{"compound": "purple plague (AuAl2)", "space_group": "Fm-3m", "method": "DFT-PBEsol", "density [g/cm³]": 7.672, "mean distance to the nearest neighbour [Å]": 2.603, "lattice constant a [Å]": 6.012, "mean distance from the Al site to its 4 nearest neighbours [Å]": 2.603, "measured": "density 7.5 g/cm³ (C1), a = 6 Å (face-centred cubic)"}
{"compound": "tetragonal ordered BaTi0.5Zr0.5O3", "space_group": "P4/mmm", "method": "DFT-PBE", "density [g/cm³]": 5.960, "mean distance to the nearest neighbour [Å]": 2.200, "lattice constant a [Å]": 4.153, "lattice constant c [Å]": 8.235, "mean distance from the Zr site to its 6 nearest neighbours [Å]": 2.103}
{"compound": "monoclinic ordered W0.5Mo0.5O3", "space_group": "P2_1/m", "system": "ordered P21/m structure with 33% unlike-atom pairs", "method": "rev-vdW-DF2", "density [g/cm³]": 6.124, "mean distance to the nearest neighbour [Å]": 1.788, "lattice constant a [Å]": 3.842, "lattice constant b [Å]": 3.739, "lattice constant c [Å]": 14.20, "β of the conventional cell [°]": 91.69}
{"compound": "orthorhombic HfSi3CGe3", "space_group": "Pmm2", "method": "DFT-PBEsol", "density [g/cm³]": 5.257, "mean distance to the nearest neighbour [Å]": 2.183, "lattice constant a [Å]": 3.876, "lattice constant b [Å]": 7.182, "lattice constant c [Å]": 5.591, "mean distance from the Hf site to its 4 nearest neighbours [Å]": 2.420}
{"compound": "trigonal intermetallic RuCoNi", "space_group": "P3m1", "method": "DFT-PBEsol", "density [g/cm³]": 10.48, "mean distance to the nearest neighbour [Å]": 2.482, "lattice constant a [Å]": 2.558, "lattice constant c [Å]": 6.114, "mean distance from the Ni site to its 12 nearest neighbours [Å]": 2.538}
{"compound": "bcc Fe", "space_group": "Im-3m", "method": "DFT-PBE", "density [g/cm³]": 8.194, "mean distance to the nearest neighbour [Å]": 2.450, "lattice constant a [Å]": 2.829, "mean distance from the Fe site to its 8 nearest neighbours [Å]": 2.450, "measured": "density 7.86 g/cm³ (pure), a = 2.87 Å (298 K)"}
{"compound": "orthorhombic B2Al2P3As", "space_group": "Amm2", "method": "DFT-PBE", "density [g/cm³]": 3.041, "mean distance to the nearest neighbour [Å]": 2.141, "lattice constant a [Å]": 3.531, "lattice constant b [Å]": 7.111, "lattice constant c [Å]": 10.59, "mean distance from the B site to its 4 nearest neighbours [Å]": 2.088}
{"compound": "orthorhombic barium magnesium titanium oxide (BaMgTi2O6)", "space_group": "Amm2", "method": "DFT-PBE", "density [g/cm³]": 4.505, "mean distance to the nearest neighbour [Å]": 1.954, "lattice constant a [Å]": 7.628, "lattice constant b [Å]": 5.622, "lattice constant c [Å]": 6.075, "mean distance from the Mg site to its 5 nearest neighbours [Å]": 2.189}
{"compound": "LiMnAs", "space_group": "P4/nmm", "method": "DFT-PBEsol", "density [g/cm³]": 5.287, "mean distance to the nearest neighbour [Å]": 2.479, "lattice constant a [Å]": 3.677, "lattice constant c [Å]": 6.356, "mean distance from the Mn site to its 4 nearest neighbours [Å]": 2.389, "measured": "LiMnAs (LiMnP type, P4/nmm): density 4.02 g/cm³ (measured density)"}
{"compound": "tetragonal lead titanium niobium oxide (Pb2TiNbO6)", "space_group": "P4/mmm", "method": "DFT-PBEsol", "density [g/cm³]": 8.556, "mean distance to the nearest neighbour [Å]": 2.131, "lattice constant a [Å]": 3.984, "lattice constant c [Å]": 7.962, "mean distance from the Nb site to its 6 nearest neighbours [Å]": 1.997}
{"compound": "tetragonal intermetallic ZrTaPdZn", "space_group": "P4mm", "method": "DFT-PBEsol", "density [g/cm³]": 10.89, "mean distance to the nearest neighbour [Å]": 2.785, "lattice constant a [Å]": 3.383, "lattice constant c [Å]": 5.916, "mean distance from the Pd site to its 14 nearest neighbours [Å]": 2.999}
{"compound": "tetragonal thorium copper germanide (ThCu2Ge2)", "space_group": "I4/mmm", "method": "DFT-r2SCAN", "density [g/cm³]": 9.550, "mean distance to the nearest neighbour [Å]": 2.595, "lattice constant a [Å]": 4.185, "lattice constant c [Å]": 10.02, "mean distance from the Cu site to its 4 nearest neighbours [Å]": 2.441, "measured": "a = 4.152, c = 10.14 Å (X-ray powder diffraction)"}
{"compound": "orthorhombic calcium hafnium oxide (CaHf2O5)", "space_group": "Cmcm", "method": "DFT-r2SCAN", "density [g/cm³]": 6.886, "mean distance to the nearest neighbour [Å]": 2.046, "lattice constant a [Å]": 3.944, "lattice constant b [Å]": 10.69, "lattice constant c [Å]": 10.91, "mean distance from the Hf site to its first shell of neighbours [Å]": 1.968}
{"compound": "tetragonal hafnium molybdenum oxide (HfMoO5)", "space_group": "I4mm", "method": "DFT-PBE", "density [g/cm³]": 4.314, "mean distance to the nearest neighbour [Å]": 1.865, "lattice constant a [Å]": 5.309, "lattice constant c [Å]": 9.682, "mean distance from the Hf site to its 5 nearest neighbours [Å]": 2.029}
{"compound": "hexagonal zirconium sulfide (ZrS)", "space_group": "P6_3/mmc", "method": "DFT-PBEsol", "density [g/cm³]": 5.990, "mean distance to the nearest neighbour [Å]": 2.612, "lattice constant a [Å]": 3.356, "lattice constant c [Å]": 7.007, "mean distance from the Zr site to its 6 nearest neighbours [Å]": 2.612}
{"compound": "Co2Pd2GeSi3", "space_group": "Pm", "method": "DFT-PBEsol", "density [g/cm³]": 7.672, "mean distance to the nearest neighbour [Å]": 2.320, "lattice constant a [Å]": 5.373, "lattice constant b [Å]": 3.267, "lattice constant c [Å]": 6.011, "β of the conventional cell [°]": 90.11}
{"compound": "orthorhombic calcium titanium oxide (CaTiO3)", "space_group": "Imma", "method": "DFT-r2SCAN", "density [g/cm³]": 4.009, "mean distance to the nearest neighbour [Å]": 2.030, "lattice constant a [Å]": 5.431, "lattice constant b [Å]": 7.617, "lattice constant c [Å]": 5.445, "mean distance from the Ca site to its 12 nearest neighbours [Å]": 2.724, "measured": "CaTiO3 (perovskite, Pnma): density 4 g/cm³ (approximate)"}
{"compound": "fluorite-type NiSi2", "system": "(110) biaxial strain, ε = +3%", "method": "DFT-PBEsol", "density [g/cm³]": 4.711, "mean distance to the nearest neighbour [Å]": 2.343, "shortest distance from Ni to its first shell of neighbours [Å]": 2.343, "longest distance from Ni to its first shell of neighbours [Å]": 2.381, "strain normal to the (110) plane [%]": -2.488, "measured": "unstrained NiSi2 (Fm-3m): density 4.83 g/cm³"}
{"compound": "Cu", "space_group": "Fd-3m", "method": "DFT-PBE", "density [g/cm³]": 8.216, "mean distance to the nearest neighbour [Å]": 2.526, "lattice constant a [Å]": 6.755, "shortest distance from Cu to another atom [Å]": 2.388, "measured": "Cu (ccp, Fm-3m): density 8.94 g/cm³ (293 K)"}
{"compound": "BaSrPb2O6", "space_group": "Pmma", "system": "Pmma order with 67% unlike pairs", "method": "DFT-r2SCAN", "density [g/cm³]": 7.931, "mean distance to the nearest neighbour [Å]": 2.255, "lattice constant a [Å]": 8.461, "lattice constant b [Å]": 5.997, "lattice constant c [Å]": 6.069}
{"compound": "fcc Co", "method": "DFT-PBEsol", "density [g/cm³]": 9.322, "mean distance to the nearest neighbour [Å]": 2.458, "lattice constant a [Å]": 3.476, "mean distance from the Co site to its 12 nearest neighbours [Å]": 2.458, "measured": "density 8.8 g/cm³ (fcc, 298 K), a = 3.545 Å (fcc, bulk)"}
{"compound": "trigonal ordered Mg0.25Cd0.5Zn0.25S", "space_group": "P3m1", "method": "DFT-PBEsol", "density [g/cm³]": 4.025, "mean distance to the nearest neighbour [Å]": 2.422, "lattice constant a [Å]": 4.005, "lattice constant c [Å]": 13.15, "mean distance from the S site to its 4 nearest neighbours [Å]": 2.459}
{"compound": "Mg5S2Se2Te", "space_group": "Imm2", "method": "DFT-PBEsol", "density [g/cm³]": 3.030, "mean distance to the nearest neighbour [Å]": 2.516, "lattice constant a [Å]": 4.186, "lattice constant b [Å]": 21.16, "lattice constant c [Å]": 5.832, "mean distance from the Mg site to its 4 nearest neighbours [Å]": 2.566}
{"compound": "Ta2MoHg", "space_group": "Fm-3m", "method": "DFT-PBEsol", "density [g/cm³]": 15.62, "mean distance to the nearest neighbour [Å]": 2.833, "lattice constant a [Å]": 6.543, "mean distance from the Hg site to its 8 nearest neighbours [Å]": 2.833}